Simulation summary

1. orthorhombic TaV5Se4 [Cmmm, no. 65]: PBEsol+DMFT largest lasting moment of a d shell in the paramagnet 0.281 μB, largest instantaneous moment of a d shell 1.889 μB, mass enhancement of the quasiparticles 1.298
2. orthorhombic Ca2CuO3 [Immm, no. 71], -2% uniaxial strain along [100]: HSE (remark: without LO-TO splitting) highest zone-center phonon 645 cm-1 [experiment: unstrained Ca2CuO3 (Immm): highest zone-centre phonon = 670 cm⁻¹ (powder, FTIR transmission)]
3. tetragonal Sc2TiAlN [P4/mmm, no. 123]: r²SCAN formation energy -1.13 eV/atom
4. monoclinic Al5GaTe6 [Cm, no. 8]: rVV10 formation energy -0.37 eV/atom